Calculated properties

We ran DFT-PBEsol on the (10-10) surface of NiAs-type CrTe (7.1-Å-thick slab) (remark: doubtful) and found that its density of electronic states g(E) within roughly 0.2 eV on either side of the Fermi level is 0.293 states/eV per atom and its spin polarisation near the Fermi level is 86.51 %.
When the (11-20) surface of Al₃P₂As (P3m1) (9.9-Å-thick slab) is calculated with DFT-PBE, the surface energy σ is 0.81 J m-2.
When the (11-20) surface of Hg5SSe4 (R3m) (4.3 Å film) is calculated with DFT (LDA), the EA is 4.44 eV.
When W₂MoGeSi₅ (Cm) is calculated with DFT-PBEsol, the formation energy from the elements is -0.42 eV atom⁻¹.
We ran DFT-PBEsol on the (100) surface of Ni₂Cu₅ (C2/m) (8.2-Å-thick slab) and found that its density of electronic states g(E) within roughly 0.2 eV on either side of the Fermi level is 0.663 states/eV per atom.
We ran DFT (LDA) on PbCd2SeTe2 (Cm) (remark: doubtful: it includes the strain energy of another functional's geometry) and found that its formation energy from the elements is -0.32 eV atom⁻¹.
When TiWGe (P-62m) is calculated with DFT-r2SCAN, the calculated band gap is 0.00 eV.
When an atomically thin sheet of LaTe₃ is calculated with DFT-PBE, the work function is 5.07 eV.
When Ge_Si in TaSi₂ (P3₂12) (1/18 substitution) is calculated with PET-MAD-S 1.6 (machine-learned potential), the ΔE_sub is 0.48 eV.
We ran DFT-r2SCAN on S substituting for Sb in InAl3Sb2As2 (C2) (1 in 8) (remark: doubtful) and found that its cell spin magnetic moment is 0.325 Bohr magnetons and its highest spin moment of any atom is 0.033 Bohr magnetons.
When the (0001) surface of Co₂AlSi₂ (P-3m1) (18.5-Å-thick slab) is calculated with MACE-MPA-0 (machine-learned potential), the surface energy σ is 1.65 J m-2.
We ran DFT-PBEsol on a neutral Si vacancy (site 6 of 9) in Si9C (R3m) (40-atom cell) and found that its density of electronic states g(E) within roughly 0.4 eV on either side of the Fermi level is 0.168 states/eV per atom.
We ran r²SCAN+D4 on norsethite BaMgC₂O₆ (R-3m) (remark: doubtful: it includes the strain energy of another functional's geometry) and found that its formation energy from the elements is -2.39 eV atom⁻¹. When it is measured, the formation enthalpy is -2351 kJ/mol, or -2.437 eV/atom (powder, 298.15 K, temperature dependence of the solubility product).
When TaVMo2O11 (R3m) is calculated with PBE+D3(BJ), the formation energy from the elements is -2.21 eV atom⁻¹.
We ran PBE+D3(BJ) on an atomically thin sheet of Sn₃ZnO₄ (Amm2) (2 monolayers) and found that its orientationally averaged effective hole mass (harmonic average) is 1.030 m_e.
When an atomically thin sheet of Pb₃SO₆ (P2₁/m) (1 layer thick) is calculated with DFT-r2SCAN, the VBM depth below vacuum is 6.23 eV.
We ran DFT (LDA) on a sheet of WMoSeTe3 (Pm) (1 layer) (remark: doubtful) and found that its EA is 4.14 eV.
When the (010) surface of TlAlPAs (Pm) (10.4-Å-thick slab) is calculated with HSE06+D3(BJ), the VBM depth below vacuum is 5.55 eV.
We ran PET-OMAD-S (machine-learned potential) on ordered Sn₀.₅Ge₀.₅Se₀.₅S₁.₅ (Pm) (remark: doubtful: it includes the strain energy of another functional's geometry) and found that its mixing energy relative to SnGeSe₄ and SnGeS₄ in the P2/m structure is 3.622 meV atom⁻¹.
When Mg_Sn in ordered Si₀.₅Ge₀.₂₅Sn₀.₂₅ (P-4m2) (25% Mg-doped, under +2% (001) epitaxial strain) is calculated with AM05 (remark: doubtful), the cell spin magnetic moment is 0.018 Bohr magnetons.
We ran DFT-PBE on the (010) surface of ordered Hf₀.₅Ti₀.₅Si (Pmc2₁) (5.1-Å-thick slab) and found that its nearest-neighbor distance averaged over all atoms is 2.517 Å, its separation of the film's two opposite outermost atomic planes is 4.274 Å and its minimum interatomic distance is 2.393 Å.
When the (001) surface of GaBi (P4/nmm) (14.1 Å film) is calculated with DFT (LDA) (remark: doubtful), the density of electronic states g(E) within roughly 0.2 eV on either side of the Fermi level is 0.302 states/eV per atom.
When Cd₃SeTe₂ (P3m1) is calculated with DFT-PBE, the atomic volume is 34.0 Å3/atom.
When an atomically thin sheet of CdCl2-type MgCl₂ (3 monolayers) is calculated with r²SCAN+D3(BJ), the EA is 1.74 eV.
We ran DFT (LDA) on Br substituting for Se (site 1 of 2) in Mo2SSe2Te (P3m1) (1 in 8) (remark: doubtful) and found that its cell spin magnetic moment is 0.000 Bohr magnetons and its highest spin moment of any atom is 0.000 Bohr magnetons.
When SnTiO₄ (P312) is calculated with DFT-r2SCAN, the CBM effective mass is 1.62 m_e.
When an atomically thin sheet of ordered GaTe₀.₅Se₀.₅ (R3m) (1 layer thick) is calculated with PBE+D3(BJ), the cleavage energy is 0.31 J m-2.
We ran DFT-PBEsol on TiSnS3Se (P3m1) and found that its calculated E_gap (HOMO-LUMO) is 0.000 eV.
When ordered Sn₀.₅Si₂.₅C (Cm) is calculated with DFT (LDA), the formation energy from the elements is 0.23 eV atom⁻¹.
We ran revPBE+D3(BJ) on a sheet of InSbSeTe2 (R3m) (2 layers) and found that its CBM effective mass is 0.30 m_e.
We ran HSE06@PBE on the (100) surface of t-ZrO₂ (3.6-Å-thick slab) and found that its calculated smallest direct gap is 5.489 eV. As measured, ZrO2 (tetragonal, P42/nmc) has a smallest direct gap of 5.87 eV (film, nanostructure, 5 nm layers in Al2O3 nanolaminate, Al2O3 absorption subtracted, optical transmission and reflection).
When Al_Ni (10-fold site) in PtNi₃Ge₂Si₂ (Amm2) (1/12 substitution) is calculated with PET-OMat-S (machine-learned potential), the ΔE_sub is 1.34 eV.